| Formula | Symmetry | System | lab value | Method | Remark | Result |
|---|---|---|---|---|---|---|
| hexagonal ordered W0.5Mo0.5S2 | P-6m2, No. 187 | - | W0.5Mo0.5S2 (alloy, P63/mmc): band gap = 1.4 eV (photoluminescence at ambient conditions) | GFN1-xTB (tight binding) | doubtful: it relaxed to a cell whose proportions differ from the given one's by over 8% | computed band gap Eg 0.93 eV |
| orthorhombic CrWB2 | Amm2, No. 38 | - | - | DFT (PBEsol) | - | computed band gap Eg 0.00 eV |
| Na2P2Te3S3 | Cm | - | - | DFT (PBE) | doubtful | hole effective mass mh* harmonically averaged over directions 0.646 m_0 |
| rhombohedral arsenic triiodide | R-3, No. 148 | under an applied pressure of 1 GPa | - | rev-vdW-DF2 | - | electron effective mass m* 0.39 m_0 |
| rhombohedral Mg6ZnO7 | R-3m, No. 166 | under biaxial strain of -0.5% in the (11-20) plane | - | DFT (PBE) | - | c-axis lattice parameter 51.37 Å; volumetric mass density 3.996 g/cm³; avg. NN distance rNN 2.115 Å; minimum first-shell coordination distance d_min of O 2.101 Å; longest O–neighbour distance in the first coordination sphere 2.161 Å; strain perpendicular to the (11-20) plane 0.240 % |
| CoNi3O4 | P2/m | +1.5% uniaxial strain along [100], other dimensions held | - | PBE+U | - | maximum spin magnetic moment on a single atom 2.623 Bohr magnetons |
| monoclinic TiMo7 | C2/m, No. 12 | - | - | DFT (r2SCAN) | - | volume per atom 15.7 A^3/atom |
| ScInN2 | P3m1 | - | - | DFT (r2SCAN) | doubtful: it includes the strain energy of another functional's geometry | formation energy -1.03 eV per atom |
| tetragonal KLaHf2O6 | P4/mmm, No. 123 | under an applied pressure of 6 GPa | - | MACE-MPA-0+D3(BJ) (machine-learned potential) | - | volume per atom 13.4 A^3/atom |
| spinel CdCr2S4 | Fd-3m | +1.5% biaxial strain in the (001) plane | - | DFT (PBE) | - | electron effective mass m* 0.25 m_0 |
| tetragonal Ba2TiRuO6 | P4/mmm, No. 123 | - | - | DFT (PBEsol) | doubtful | total magnetic moment per atom 0.06 μ_B/atom |
| hexagonal Ti3V2Si3 | P6_3/mcm, No. 193 | under biaxial strain of +1.5% in the (10-10) plane | - | DFT (PBE) | - | volume per atom 14.7 A^3/atom |
| rhombohedral TaNbCSi | R3m, No. 160 | - | - | TPSS | doubtful: it includes the strain energy of another functional's geometry | formation energy -0.45 eV per atom |
| SiGe | P63/mmc | - | - | DFT (LDA) | - | density of states N(E) averaged over approximately EF ± 0.2 eV 0.346 states/eV per atom; average Fermi velocity 11.73 10⁵ m/s; energy relative to wurtzite 253.1 meV atom⁻¹ |
| hexagonal TaMoS2Se2 | P-6m2, No. 187 | - | - | optB88-vdW | - | density of states N(E) averaged over approximately EF ± 0.2 eV 0.450 states/eV per atom |
| trigonal GeSc4Te7 | P-3m1, No. 164 | under biaxial strain of -0.8% in the (0001) plane | - | vdW-DF-cx | - | computed band gap Eg 0.38 eV |
| Co2CrFe3O8 | R-3m | - | - | DFT (PBE) | - | density of states N(E) averaged over approximately EF ± 0.4 eV 0.731 states/eV per atom; spin polarization near EF -7.14 %; maximum spin magnetic moment on a single atom 3.492 Bohr magnetons |
| monoclinic ordered Sr0.5Ca0.5Cd2Sb2 | C2/m, No. 12 | - | - | DFT (r2SCAN) | - | volume per atom 29.9 A^3/atom |
| trigonal Al6P5As | P3m1, No. 156 | - | - | GFN1-xTB (tight binding) | - | elastic stiffness coefficient c44 29.34 GPa |
| Ca3SnI8 | P3m1 | +0.5% biaxial strain in the (0001) plane | - | HSE06@PBE | - | computed band gap Eg 2.72 eV |
| wurtzite magnesium telluride | P6_3mc, No. 186 | - | - | PET-OMAD-S+D3(BJ) (machine-learned potential) | - | lowest zone-centre optic mode frequency (negative when imaginary) 26.26 1/cm |
| CuAlCr4S8 | F-43m | +2% biaxial strain in the (111) plane | - | DFT (PBEsol) | - | total magnetic moment per atom 0.85 μ_B/atom |
| Ti7V | P-6m2 | +2% biaxial strain in the (0001) plane | - | GFN1-xTB (tight binding) | - | volume per atom 17.8 A^3/atom |
| tetragonal ordered In0.5Al0.5Sb | P-4m2, No. 115 | under an applied pressure of 2 GPa | - | CHGNet 0.3.0 (machine-learned potential) | doubtful: it relaxed to a cell whose proportions differ from the given one's by over 8% | lowest zone-centre optic mode frequency (negative when imaginary) 14.66 1/cm |